Crystal & Symmetry & Case & Theory & Remark & Result & expt. \\
\hline
Co$_{2}$LiSi & Fm-3m & - & r2SCAN & - & density of states within about 0.4 eV of the Fermi level 0.538 states/eV per atom; shear modulus (Hill average) 135.8 GPa; Young's modulus (Hill average) 329.7 GPa; elastic constant C11 354.8 GPa; elastic constant C12 111.0 GPa; elastic constant C44 145.9 GPa & - \\
L10 NiPt & P4/mmm & - & mBEEF & - & density of states within about 0.4 eV of the Fermi level 0.942 states/eV per atom; spin polarisation near the Fermi level -50.13 %; largest spin moment on one atom 0.966 μB & Ni0.5Pt0.5 (alloy, Fm-3m): ordered moment 0.28 μB (for Ni, magnetic diffuse neutron scattering) \\
ordered Zr$_{2}$Te$_{0.25}$Se$_{0.5}$S$_{0.25}$ & P2/m & 2 + 2 superlattice & LDA & - & density of states within about 0.4 eV of the Fermi level 0.600 states/eV per atom & - \\
NbMoW6 & Pmmn & 2 + 2 superlattice & r2SCAN & - & density of states within about 0.4 eV of the Fermi level 0.420 states/eV per atom & - \\
purple gold (AuAl$_{2}$) & - & - & rSCAN & - & density of states within about 0.4 eV of the Fermi level 0.288 states/eV per atom & - \\
Pb$_{3}$In$_{3}$Ir$_{4}$ & P2/m & 1 + 1 superlattice & HSE06 & - & density of states within about 0.4 eV of the Fermi level 0.332 states/eV per atom & - \\
NiPt$_{2}$Zr$_{3}$ & P2$_{1}$/m & - & LDA & - & density of states within about 0.4 eV of the Fermi level 0.772 states/eV per atom & - \\
Zn2VSe2S2 & P-4 & 2 + 2 superlattice & optPBE-vdW & - & density of states within about 0.4 eV of the Fermi level 0.313 states/eV per atom; spin polarisation near the Fermi level 94.07 %; largest spin moment on one atom 1.047 μB & - \\
PdPtFe$_{2}$Ge$_{2}$ & P4mm & - & PBEsol & - & density of states within about 0.4 eV of the Fermi level 0.736 states/eV per atom; spin polarisation near the Fermi level -69.05 %; largest spin moment on one atom 1.947 μB; magnetocrystalline anisotropy (positive for an easy axis) 0.200 meV/atom; magnetocrystalline anisotropy per volume (positive for an easy axis) 2.345 MJ/m³; orbital moment of the most magnetic element 0.044 μB & - \\
NbWIr6 & P-6m2 & 1 + 1 superlattice & r2SCAN & - & density of states within about 0.4 eV of the Fermi level 0.448 states/eV per atom & - \\
VNbZr$_{2}$C$_{2}$N$_{2}$ & Pmm2 & 1 + 1 superlattice & TPSS & - & density of states within about 0.4 eV of the Fermi level 0.418 states/eV per atom & - \\
tantalum disilicide & Fddd & - & optB86b-vdW & - & density of states within about 0.4 eV of the Fermi level 0.283 states/eV per atom & - \\
NiMnPdCo & R-3m & 4 + 4 superlattice & r2SCAN & - & density of states within about 0.4 eV of the Fermi level 0.830 states/eV per atom; spin polarisation near the Fermi level -60.05 %; largest spin moment on one atom 3.730 μB & - \\
GaTa$_{3}$ & Cmcm & - & PBEsol & - & density of states within about 0.4 eV of the Fermi level 0.574 states/eV per atom & - \\
TiAg & Pmma & - & PBEsol & - & density of states within about 0.4 eV of the Fermi level 1.171 states/eV per atom; spin polarisation near the Fermi level -0.72 %; largest spin moment on one atom 0.311 μB & - \\
TiCo2P2 & P-3m1 & - & AM05 & doubtful: the average over energy may be far from the value at the Fermi level itself, and can even change the other way & density of states within about 0.4 eV of the Fermi level 0.741 states/eV per atom & - \\
ordered Ba$_{0.5}$Sr$_{0.5}$ZrAs$_{2}$ & P-6m2 & 1 + 1 superlattice & HSE06 & - & density of states within about 0.4 eV of the Fermi level 0.123 states/eV per atom & - \\
ordered Cd$_{0.5}$Hg$_{0.5}$Te & P4/nmm & 2 + 2 superlattice & r2SCAN & - & density of states within about 0.4 eV of the Fermi level 0.509 states/eV per atom & - \\
Zr$_{6}$PbCd & P4/mmm & 1 + 1 superlattice & BLYP & - & density of states within about 0.4 eV of the Fermi level 1.053 states/eV per atom & - \\
ordered Cu$_{2}$GeSe$_{1.5}$S$_{1.5}$ & Pmm2 & 1 + 1 superlattice & TM & - & density of states within about 0.4 eV of the Fermi level 0.168 states/eV per atom & - \\
NbRuIrCu & Pmmm & - & r2SCAN & - & density of states within about 0.4 eV of the Fermi level 0.739 states/eV per atom & - \\
AgNiCu$_{2}$Co$_{2}$ & Amm2 & 1 + 1 superlattice & rMS-RPBEl & - & density of states within about 0.4 eV of the Fermi level 0.737 states/eV per atom; spin polarisation near the Fermi level -58.67 %; largest spin moment on one atom 1.909 μB & - \\
ordered Fe$_{2}$In$_{0.5}$Ga$_{0.5}$ & P-3m1 & 2 + 2 superlattice & LDA & - & density of states within about 0.4 eV of the Fermi level 0.655 states/eV per atom; spin polarisation near the Fermi level -21.43 %; largest spin moment on one atom 2.166 μB; magnetocrystalline anisotropy (positive for an easy axis) -0.038 meV/atom; magnetocrystalline anisotropy per volume (positive for an easy axis) -0.494 MJ/m³; orbital moment of the most magnetic element 0.050 μB & - \\
Zn$_{4}$CuBa$_{2}$Ge$_{3}$ & P-4m2 & - & PBEsol & - & density of states within about 0.4 eV of the Fermi level 0.352 states/eV per atom & - \\